Pb2Bi2S5 (Pnma, #62) was studied in r2SCAN+rVV10, where its volume equals 25.9 Å³/atom.
Lu2ZrO5 (Pnma) was studied in r2SCAN, where its volume equals 13.1 Å³/atom.
Within r2SCAN, ReMn2B (Cmcm, #63) is found to have a volume of 11.0 Å³/atom.
Within r2SCAN, PrCoSb2 (P4/nmm, #129) is found to have a volume of 24.1 Å³/atom.
Within r2SCAN, CuZn8Ta15N32 (P1) is found to have a volume of 11.8 Å³/atom.
LiHg3 (P6_3/mmc, #194) was studied in PBEsol, where its volume equals 20.2 Å³/atom.
Ag8Cd4GeSi3S16 (I-4m2) was studied in r2SCANh, where its volume equals 22.4 Å³/atom.
Within r2SCAN, Er2ZnS4 (Pnma) is found to have a volume of 23.3 Å³/atom.
Within r2SCAN, ScNbN2 (R-3m) is found to have a volume of 10.9 Å³/atom.
Tl2Cu2SnS4 (Ibam, #72) was studied in r2SCAN+rVV10, where its volume equals 22.4 Å³/atom. Experimentally, it has a volume of 22.58 Å³/atom (175 K, diffraction).
Within r2SCAN, Ba2OTe (P4/nmm, #129) is found to have a volume of 32.4 Å³/atom. When it is measured, the volume is 31.49 Å³/atom (200 K, diffraction).
Cs2Y2Sb2Se9 (C2/m, #12) was studied in r2SCAN+rVV10, where its volume equals 29.9 Å³/atom.
MgBeSn2P4 (I-4, #82) was studied in r2SCAN, where its volume equals 22.3 Å³/atom.
Cu6Cd3SnGe2S12 (I-42m) was studied in r2SCAN, where its volume equals 20.2 Å³/atom.
Sc4Ga2N (I4/mmm, #139) was studied in r2SCAN+rVV10, where its volume equals 18.5 Å³/atom.
AgMgF3 (Pnma, #62) was studied in r2SCAN, where its volume equals 11.9 Å³/atom.
Cu7CdIn8Te16 (I-4) was studied in HSEsol, where its volume equals 30.3 Å³/atom.
Lu2O2S (P-3m1) was studied in r2SCAN+rVV10, where its volume equals 15.2 Å³/atom.
Within r2SCAN, LiMgAlSe3 (Cc) is found to have a volume of 24.3 Å³/atom.
GeSiO4 (P3_121, #152) was studied in r2SCANh, where its volume equals 13.0 Å³/atom.
Within PBEsol, Y8Si11 (Imm2, #44) is found to have a volume of 19.8 Å³/atom.
Mg7Cd8BeTe8Se8 (P1) was studied in HSEsol, where its volume equals 29.2 Å³/atom.
Within r2SCAN, ScInS3 (Fddd, #70) is found to have a volume of 22.4 Å³/atom.
Pb3SnSe4 (Pm-3m, #221) was studied in r2SCAN+rVV10, where its volume equals 28.4 Å³/atom.